Calculated properties

We ran ωB97X on ordered GaP0.25As0.75 in #121 (at the lattice parameters of Al4PAs3) and found that its calculated E_gap is 5.6 eV. Experimentally, GaP0.25As0.75 (alloy, F-43m) has a band gap of 1.72 eV (film, photoluminescence). When GaAl4N2Sb3 in I-4m2 is calculated with LDA, the calculated E_gap is 0.0 eV. When ordered Ga0.2Al0.8N in #87 is calculated with AK13, the calculated E_gap is 4.3 eV. When Te in #152 (+1% [0001] uniaxial strain) is calculated with PBEsol+D3 (remark: doubtful: it relaxed to a cell whose proportions differ from the given one's by over 8%), the calculated E_gap is 0.0 eV. When unstrained Te (hexagonal, P3121) is measured, the band gap is 0.33 eV. When Ag2In intermetallic in #63 (biaxial ε_∥ = -0.75%, (001) plane) is calculated with HSE06, the calculated E_gap is 0.0 eV. When LiHgBiF6 (lithium mercury bismuth fluoride) in #143 is calculated with GW (G0W0 from HSE06), the calculated E_gap is 6.1 eV. When HgTl2PbBr4 in C2/m (-2.25% biaxial strain in the (010) plane, other dimensions held) is calculated with HSE06, the calculated E_gap is 2.2 eV. When KNaCdSnS4 in I-4 is calculated with DD-r2SCANH, the calculated E_gap is 3.9 eV.